PET-OMat-S (machine-learned potential) gives trigonal HfSi₄C₅ (P3m1) a second-order elastic constant C11 of 388.3 GPa, a second-order elastic constant C12 of 100.9 GPa, a second-order elastic constant C13 of 61.45 GPa, a second-order elastic constant C33 of 458.5 GPa and a second-order elastic constant C44 of -29.34 GPa.

In experiments on SnO2 (P42/mnm), the C11 is 261.7 GPa (cassiterite (rutile structure), 298 K), the C12 is 177.2 GPa (single crystal), the C13 is 155.5 GPa (single crystal), the C33 is 449.6 GPa (single crystal) and the C44 is 103.7 GPa (single crystal). PET-OMAD-S+D3(BJ) (machine-learned potential) gives rutile SnO₂ (P4₂/mnm) a second-order elastic constant C11 of 154.2 GPa, a second-order elastic constant C12 of 241.6 GPa, a second-order elastic constant C13 of 143.4 GPa, a second-order elastic constant C33 of 399.0 GPa and a second-order elastic constant C44 of 89.12 GPa.

PBE gives Ta4Al3Ru (Im-3m) (remark: doubtful: the cell is unstable against strain in DFT) a second-order elastic constant C11 of 105.7 GPa, a second-order elastic constant C12 of 207.6 GPa and a second-order elastic constant C44 of 40.59 GPa.

PET-MAD-S 1.6 (machine-learned potential) gives Al6N5Sb (P3m1) a second-order elastic constant C11 of 280.7 GPa, a second-order elastic constant C12 of 95.78 GPa, a second-order elastic constant C13 of 28.90 GPa, a second-order elastic constant C33 of 175.2 GPa and a second-order elastic constant C44 of -14.06 GPa.

SevenNet-l3i5 (machine-learned potential) predicts that rhombohedral SnZnTe₂ (R3̄m) has a second-order elastic constant C11 of 53.24 GPa, a second-order elastic constant C12 of 44.35 GPa, a second-order elastic constant C13 of 32.33 GPa, a second-order elastic constant C33 of 67.55 GPa and a second-order elastic constant C44 of 3.99 GPa.

PBE predicts that trigonal PdPtS₂ (P3̄m1) (remark: doubtful: the cell is unstable against strain in DFT) has a second-order elastic constant C11 of 140.2 GPa, a second-order elastic constant C12 of 121.6 GPa, a second-order elastic constant C13 of 96.56 GPa, a second-order elastic constant C33 of 168.3 GPa and a second-order elastic constant C44 of -16.83 GPa.

RPBE predicts that cubic Ti (Im3̄m) (remark: doubtful: the cell is unstable against strain in DFT) has a second-order elastic constant C11 of 86.54 GPa, a second-order elastic constant C12 of 111.6 GPa and a second-order elastic constant C44 of 44.01 GPa.

PET-OMat-S (machine-learned potential) gives LiAgB2C2 (P-3m1) a second-order elastic constant C11 of 560.0 GPa, a second-order elastic constant C12 of 101.9 GPa, a second-order elastic constant C13 of 45.81 GPa, a second-order elastic constant C33 of 177.6 GPa and a second-order elastic constant C44 of -57.27 GPa.

PBEsol gives tetragonal MgTe₃ (P4̄2₁m) a second-order elastic constant C11 of 68.00 GPa, a second-order elastic constant C12 of 38.02 GPa, a second-order elastic constant C13 of 11.65 GPa, a second-order elastic constant C33 of 26.04 GPa and a second-order elastic constant C44 of -0.18 GPa.

WC predicts that TiO2 (P42/nmc) (remark: doubtful: the cell is unstable against strain in DFT) has a second-order elastic constant C11 of 299.4 GPa, a second-order elastic constant C12 of 330.9 GPa, a second-order elastic constant C13 of 68.68 GPa, a second-order elastic constant C33 of 193.9 GPa and a second-order elastic constant C44 of -190.5 GPa.

EAM (force field) predicts that fluorite-type PtAl₂ (Fm3̄m) has a second-order elastic constant C11 of 132.5 GPa, a second-order elastic constant C12 of 112.2 GPa and a second-order elastic constant C44 of -21.98 GPa.

PET-OMat-S (machine-learned potential) gives cubic YMg₄In (F4̄3m) a second-order elastic constant C11 of 30.25 GPa, a second-order elastic constant C12 of 36.43 GPa and a second-order elastic constant C44 of 1.73 GPa.

PET-OMat-S (machine-learned potential) gives tetragonal CeBC (I4mm) a second-order elastic constant C11 of 129.1 GPa, a second-order elastic constant C12 of 64.35 GPa, a second-order elastic constant C13 of 6.79 GPa, a second-order elastic constant C33 of 322.9 GPa and a second-order elastic constant C44 of -7.93 GPa.

LDA gives hexagonal Al₂NP (P6̄m2) (remark: doubtful: the cell is unstable against strain in DFT) a second-order elastic constant C11 of 137.0 GPa, a second-order elastic constant C12 of 255.0 GPa, a second-order elastic constant C13 of 34.25 GPa, a second-order elastic constant C33 of 72.16 GPa and a second-order elastic constant C44 of 11.52 GPa.

rev-vdW-DF2 gives SrO (P4/nmm) (remark: doubtful: the cell is unstable against strain in DFT) a second-order elastic constant C11 of -30.83 GPa, a second-order elastic constant C12 of 253.2 GPa, a second-order elastic constant C13 of -13.43 GPa, a second-order elastic constant C33 of 73.50 GPa and a second-order elastic constant C44 of 4.51 GPa.

LDA gives Ga2AlN2Sb (P3m1) (remark: doubtful: the cell is unstable against strain in DFT) a second-order elastic constant C11 of 212.4 GPa, a second-order elastic constant C12 of 89.20 GPa, a second-order elastic constant C13 of 26.17 GPa, a second-order elastic constant C33 of 86.73 GPa and a second-order elastic constant C44 of -36.48 GPa.

MACE-MPA-0 (machine-learned potential) gives bcc In a second-order elastic constant C11 of 32.32 GPa, a second-order elastic constant C12 of 33.88 GPa and a second-order elastic constant C44 of 6.02 GPa.

SevenNet-l3i5 (machine-learned potential) gives LaAl2Zn2 (P-3m1) a second-order elastic constant C11 of 78.88 GPa, a second-order elastic constant C12 of 40.39 GPa, a second-order elastic constant C13 of 52.37 GPa, a second-order elastic constant C33 of 85.10 GPa and a second-order elastic constant C44 of -7.96 GPa.

PBE gives In2GaNAs2 (P3m1) (remark: doubtful: the cell is unstable against strain in DFT) a second-order elastic constant C11 of -13.07 GPa, a second-order elastic constant C12 of 129.6 GPa, a second-order elastic constant C13 of 39.51 GPa, a second-order elastic constant C33 of 127.7 GPa and a second-order elastic constant C44 of 19.64 GPa.

PBE+D3(BJ) gives trigonal PbSiP₂ (P3m1) (remark: doubtful: the cell is unstable against strain in DFT) a second-order elastic constant C11 of 103.3 GPa, a second-order elastic constant C12 of 29.38 GPa, a second-order elastic constant C13 of 5.39 GPa, a second-order elastic constant C33 of 41.89 GPa and a second-order elastic constant C44 of -8.84 GPa.

PBE gives trigonal ordered Ga₀.₅Al₀.₅P (P3m1) (remark: doubtful) a second-order elastic constant C11 of 149.6 GPa, a second-order elastic constant C12 of 51.07 GPa, a VRH Poisson's ratio of 0.249 and a polycrystalline longitudinal sound velocity of 6.737 km/s.

PET-OMat-S (machine-learned potential) gives rhombohedral ZrSi₄C₅ (R3m) a second-order elastic constant C11 of 374.8 GPa, a second-order elastic constant C12 of 79.63 GPa, a second-order elastic constant C13 of 71.81 GPa, a second-order elastic constant C33 of 421.8 GPa and a second-order elastic constant C44 of -116.6 GPa.

PBEsol predicts that trigonal In₂AlN₂Sb (P3m1) (remark: doubtful: the cell is unstable against strain in DFT) has a second-order elastic constant C11 of 155.7 GPa, a second-order elastic constant C12 of 71.23 GPa, a second-order elastic constant C13 of 27.28 GPa, a second-order elastic constant C33 of 79.22 GPa and a second-order elastic constant C44 of -39.63 GPa.

LDA predicts that cubic TaGe (F4̄3m) (remark: doubtful: the cell is unstable against strain in DFT) has a second-order elastic constant C11 of 110.5 GPa, a second-order elastic constant C12 of 98.94 GPa and a second-order elastic constant C44 of -15.22 GPa.